First-principles data

BeCdGe2As4 (space group I-4), bismuth substitutional on cadmium (BiCd), 1 out of 5 by MACE-MPA-0 (machine-learned potential) => energy of substitution 1.14 eV
LiNbIrAl (space group F-43m), neutral Li-on-Ir antisite, 32-atom cell, from the pure elements by LDA (remark: doubtful: it includes the strain energy of another functional's geometry) => E_form 4.79 eV
Ga2Al3Sb2P3 (space group Cm) by N12 => V/N 22.8 Å^3/atom
Hf4Mn (space group I4/m) by HSE06 => density of electronic states g(E) within roughly 0.2 eV on either side of the Fermi level 0.639 states/eV per atom
bcc W, substitutional platinum atom (PtW), 1 out of 32 by MACE-MPA-0 (machine-learned potential) => energy of substitution 0.89 eV
Ba2AuN (space group R3m) by HSE06 => V/N 28.5 Å^3/atom
MgCd4Se2Te3 (space group Cm), (010) surface, 4.5-Å-thick slab by HISS => computed direct band gap 3.224 eV
BaRuO3 (space group P63mc) by vdW-DF3-opt2 => density of electronic states g(E) within roughly 0.4 eV on either side of the Fermi level 0.597 states/eV per atom
CsSrSbBr6 (space group P312), (11-20) surface, 11.4 Å film by HSE12 (remark: doubtful: the cells may differ in a second way, such as a distortion that only some of them made, so their differences needn't come from the stated change) => computed direct band gap 3.665 eV
U3Si (space group I4/mcm), (101) surface, 4.8-Å-thick slab by HSE06 => WF 3.58 eV
Zr3N2 (space group R3m), (11-20) surface, 8.0 Å film by r²SCAN+SOC => WF 3.27 eV
In3NPSb (space group Cm), neutral indium vacancy (VIn) (site 5 of 6), 36 atoms per supercell by PBEsol => density of electronic states g(E) within roughly 0.4 eV on either side of the Fermi level 0.159 states/eV per atom
CaMgAu2 (space group R-3m), (11-20) surface, 9.3 Å film by PBEsol+D3(BJ) (remark: doubtful: it includes the strain energy of another functional's geometry) => E_surf 1.31 J m-2
Y2C (space group Fd-3m) by r²SCAN+SOC => density of electronic states g(E) within roughly 0.4 eV on either side of the Fermi level 0.775 states/eV per atom
CaIn2TeS3 (space group C2) by PET-MAD-S 1.6+D3(BJ) (machine-learned potential) => highest Γ-point phonon frequency of the simulation cell 343.4 cm⁻¹
ScCu9Al2 (space group C2/m), neutral Cu vacancy (6-fold site), 36-atom cell by PBEsol => density of electronic states g(E) within roughly 0.4 eV on either side of the Fermi level 0.443 states/eV per atom
chalcopyrite CdSnP2 by HISS => computed maximum bandgap in the neighbourhood of the Fermi energy 1.582 eV, computed energy separation between the highest filled and lowest empty states 1.582 eV; vs lab value: band gap = 1.17 eV
CuGe2P3 (space group Cc), (010) surface, 5.7-Å-thick slab by r2SCAN => computed band gap E_g 0.00 eV; vs lab value: bulk CuGe2P3 (phase not stated): band gap = 0.9 eV (298 K)
WNi2 (space group Immm) by r²SCAN+rVV10 => density of electronic states g(E) within roughly 0.4 eV on either side of the Fermi level 0.567 states/eV per atom
Ta4Ru (space group I4/m), (100) surface, 3.6-Å-thick slab by mBEEF => WF 4.05 eV
Y3PtIn5 (space group P-62m) by PBEsol => computed band gap E_g 0.00 eV
Ba2TiSe4 (space group P21/m), neutral barium vacancy (VBa) (11-fold site), relative to the pure elements, supercell of 28 atoms by r²SCAN+D3(BJ)-ATM (remark: doubtful: it includes the strain energy of another functional's geometry) => E_form 7.61 eV
ordered Cd0.75Hg0.25Te (space group P3m1), (11-20) surface, 4.6-Å-thick slab by r2SCAN => E_surf 0.19 J m-2
Cu2ZnSiS2Se2 (space group C2), iodine substitutional on sulfur (IS), 1 out of 8 by HSE06 => computed maximum bandgap in the neighbourhood of the Fermi energy 0.806 eV, computed energy separation between the highest filled and lowest empty states 0.620 eV, total magnetization of the cell 1 Bohr magnetons, maximum site-projected spin moment 0.240 Bohr magnetons
Y2CuAl3 (space group P3m1) by PBEsol => c33 99.67 GPa, c44 71.82 GPa, Hill-averaged Poisson ratio 0.220, v_L (polycrystal) 5.848 km/s, shear sound speed (polycrystalline) 3.505 km/s, Debye temperature (elastic) 425.0 K
Ag2HgSiS4 (space group Pmn21) by PBEsol => m_e* 0.15 m₀
Sn5Ge2Si5 (space group P1), neutral germanium-on-tin antisite (GeSn) (site 2 of 5), relative to the pure elements, supercell of 24 atoms by rSCAN (remark: doubtful: it includes the strain energy of another functional's geometry) => E_form -0.07 eV
YGaAl2 (space group P4/mmm), lead substitutional on aluminum (PbAl), 1 out of 16 by r²SCAN+SOC => density of electronic states g(E) within roughly 0.4 eV on either side of the Fermi level 0.336 states/eV per atom
TiMoC2 (space group R-3m), vanadium substitutional on molybdenum, 1 out of 7 by PET-OMAD-S (machine-learned potential) => energy of substitution -0.96 eV
NbS2F2 (space group P-1), sheet, 1 layer by HSE06+D3 => ⟨d_NN⟩ 2.065 Å, out-of-plane distance between the outermost atoms 4.035 Å, unit cell dimension a 5.340 Å, b-axis length 10.35 Å
Cu3Al4 (space group R3m), (11-20) surface, 4.1-Å-thick slab by r2SCAN (remark: doubtful: the cells may differ in a second way, such as a distortion that only some of them made, so their differences needn't come from the stated change) => WF 4.53 eV
Ca2SnO4 (space group Pbam), barium substitutional on calcium (BaCa), 1 out of 8 by PET-OMAD-S (machine-learned potential) => energy of substitution 1.66 eV